r²SCAN predicts that La₂LuAlO₆ (space group C2/m) (-3.6% uniaxial strain along [010], other dimensions held) has an electron effective mass of 1.10 electron masses.
PBE gives a freestanding sheet of PbZnTe₂ (+0.5% biaxial strain in its plane) (remark: without LO-TO splitting) a highest zone-center phonon of 193 cm⁻¹.
PBEsol+D3 gives wurtzite MgO (space group P6₃mc) (+3.6% shear strain between [1-100] and [0001]) a hole mass (harmonic mean over directions) of 0.834 m_e.
MEAM (force field) gives MnFe₃ (space group Pmm2) a shear modulus (Hill average) of 44.58 GPa, a Young's modulus (Hill average) of 122.5 GPa, a Poisson's ratio (Hill average) of 0.374, a longitudinal speed of sound in a polycrystal of 5.333 km/s, a transverse speed of sound in a polycrystal of 2.396 km/s and an elastic Debye temperature of 352.5 K.
PBEsol gives CrMoN₂ (space group P3̄m1) (remark: without LO-TO splitting) a highest zone-center phonon of 649 cm⁻¹.
PBE gives TlCrTe₂ (space group P4/mmm) a magnetic moment of 1.04 μB per atom.
PBEsol gives ordered CdS₀.₂₅Se₀.₅Te₀.₂₅ (space group Pm) (+2% biaxial strain in the (001) plane) a calculated smallest direct gap of 0.246 eV.
In experiments on NbO2 (I41/a), the volume is 11.59 Å³/atom (diffraction). PBEsol gives NbO₂ (space group C2/m) a volume of 13.5 Å³ per atom.
PBEsol gives Co₄Cu₃ (space group P3m1) (+1.5% shear strain between [1-100] and [11-20]) a magnetic moment of 0.88 μB per atom.
PBE+D3(BJ) gives Ge5SiN8 (space group R-3m) (remark: doubtful: it includes the strain energy of another functional's geometry) a formation energy of -0.33 eV per atom.
PBEsol gives LiMgBO₃ (space group C2/c) an electron effective mass of 0.53 electron masses.
In the lab, GaP (wurtzite, P63mc) shows a band gap of 2.13 eV (nanostructure, 4 K). r²SCAN+D4 predicts that GaP (space group P6₃mc) (at 10 GPa) has a calculated smallest direct gap of 2.047 eV.
PW91 predicts that Li2Au (space group R3m) has a density of states within about 0.2 eV of the Fermi level of 0.351 states/eV per atom and a mean Fermi velocity of 8.222 10⁵ m/s.
SevenNet-l3i5 (machine-learned potential) gives ordered In₀.₆Ga₀.₄P₀.₆As₀.₄ (space group Imm2) a volume of 25.3 Å³ per atom.
LDA predicts that NaLiAsPN₄ (space group I4̄) (+1.5% uniaxial strain along [001]) has a calculated band gap of 3.92 eV.
vdW-DF predicts that TaOS (space group Pmn21) has a density of states within about 0.2 eV of the Fermi level of 0.505 states/eV per atom.